First-principles data

DFT (r2SCAN) predicts that strontium metatantalate (space group I4/mmm) has a cell volume per atom of 14 Å³ per atom. In experiments on SrTa2O6 (Pnma), the volume is 13.12 Å³/atom (diffraction). r²SCAN+rVV10 gives Cs₂Li₇Sb₃ (space group R3m) a cell volume per atom of 27 Å³ per atom. r²SCAN+rVV10 predicts that Rb₂SrSb₄O₁₂ (space group R-3) has a cell volume per atom of 15 Å³ per atom. r²SCAN+rVV10 predicts that selenium(IV) oxide (space group P2₁2₁2₁) has a cell volume per atom of 14 Å³ per atom. In the lab, SeO2 (P42/mbc) shows a volume of 14.65 Å³/atom (173 K, diffraction).